First-principles data

With hybrid DFT (HSE06), we obtain for rutile-type SiO$_2$ a unit cell dimension a of 4.180 Å, a lattice parameter c of 2.662 Å, a density ρ of 4.290 g cm⁻³, a mean NN distance of 1.756 Å and a shortest interatomic distance d$_{min}$ of 1.756 Å. As measured, it has a = 4.179, c = 2.665 Å (powder) and a density of 4.289 g/cm³ (stishovite).
Calculations on a (10$\bar{1}$0)-oriented ordered Sn$_{0.25}$Si$_{0.25}$Ge$_{0.5}$ surface (No. 164) (7.1 Å slab, dangling bonds saturated with H) with DFT-PBEsol yield an electron affinity of 3.85 eV.
With DFT-PBEsol, we obtain for Zn substituting for Al (next to 3 Cu and 3 Pt) in Pt2NiCuAl6 (P3m1) (1 in 24) a DOS near E$_F$ (about ±0.4 eV) of 0.209 states/eV per atom.
With r2SCAN+SOC, we obtain for a (100)-oriented α-WB surface (No. 141) (7.8-Å-thick slab) (remark: doubtful: it includes the strain energy of another functional's geometry) a γ$_{surf}$ of 3.76 J/m².
Calculations on a (100)-oriented Hg$_3$STe$_2$ surface (No. 44) (6.7-Å-thick slab) with vdW-DF-cx yield an electron affinity of 4.44 eV.
With hybrid DFT (HSE06), we obtain for a neutral Sn vacancy in SnSi3 (Cm) (40-atom cell) a theoretical occupied-unoccupied gap of 0.000 eV.
With r2SCAN+SOC, we obtain for a (100)-oriented Ca$_4$Sb$_2$N surface (No. 139) (7.1-Å-thick slab) a DOS near E$_F$ (about ±0.2 eV) of 0.580 states/eV per atom.
With DFT-PBEsol, we obtain for the (100) surface of Rb2NiCl5 (I4mm) (7.0 Å film) a γ$_{surf}$ of 0.13 J/m².
With vdW-DF3-opt2, we obtain for a gold dopant on a zinc site (4-fold site) in intermetallic La$_2$ScZn$_3$Ga$_4$ (No. 21) (1/9 substitution) a DOS near E$_F$ (about ±0.4 eV) of 0.476 states/eV per atom.
With hybrid DFT (HSE06), we obtain for a (110)-oriented intermetallic IrNi$_4$ surface (No. 87) (11.9-Å-thick slab) a theoretical VBM–CBM gap of 0.00 eV.
With hybrid DFT (HSE06), we obtain for the (110) surface of YZrZn2 (Fm-3m) (7.2 Å film) a vacuum work function of 3.78 eV.
With DFT (r2SCAN), we obtain for Si substituting for Ga (site 2 of 4) in InGa2AsSb2 (P3m1) (1 in 12) (remark: doubtful) a substitutional energy of 1.33 eV.
With PBEsol+U, we obtain for the nickel oxide NiO (No. 166) a largest on-site spin moment of 1.720 μB. In the lab, it shows an ordered moment of 1.8 μB (NaCl type, rhombohedrally distorted, for Ni).
With DFT (r2SCAN), we obtain for a strontium dopant on a calcium site in orthorhombic CaTiO$_3$ (No. 62) (1/8 substitution) a substitutional energy of 0.23 eV.
With DFT-PBEsol, we obtain for intermetallic Hf$_3$Sc$_3$Rh$_4$In$_6$ (No. 38) an E$_{form}$ of -0.65 eV per atom.
Calculations on the (100) surface of SrAgVTe3 (P21/m) (7.6 Å film) with r2SCAN+rVV10 yield a net magnetic moment μ of 0.33 μB/atom.
With DFT-PBEsol, we obtain for Ag2GeS3 (Cc) a K$_0$ of 62 GPa.
Calculations on a neutral vacant selenium site (site 3 of 6) in a sheet of ordered InSe$_{0.75}$S$_{0.25}$ (32-atom cell, chemical potentials of the pure elements) with MACE-MPA-0 (machine-learned potential) yield an energy of formation of 2.19 eV.
Calculations on the indium aluminum gallium phosphide In$_3$Al$_2$GaP$_6$ (No. 8) with vdW-DF-C09 (remark: doubtful: it includes the strain energy of another functional's geometry) yield an E$_{form}$ of -0.33 eV per atom.
Calculations on intermetallic MgTm (No. 221) with r2SCAN-L yield a net magnetic moment μ of 0.71 μB/atom.
With SevenNet-0 (machine-learned potential), we obtain for the europium indium iridium germanide EuIn$_2$Ir$_4$Ge$_4$ (No. 121) a volume per atom of 19.7 Å3/atom.
With OFR2, we obtain for the tantalum cadmium selenide Ta$_5$CdSe$_{12}$ (No. 8) (mid pair) a DOS near E$_F$ (about ±0.4 eV) of 0.515 states/eV per atom.
With r2SCAN+D3(BJ), we obtain for an arsenic dopant on a selenium site (site 2 of 3) in ZrPt$_2$S$_3$Se$_3$ (No. 156) (1/12 substitution) a substitutional energy of 0.62 eV.
With DFT-PBEsol, we obtain for intermetallic La$_2$Pd$_4$Zn$_3$In (No. 115) a DOS near E$_F$ (about ±0.4 eV) of 0.575 states/eV per atom.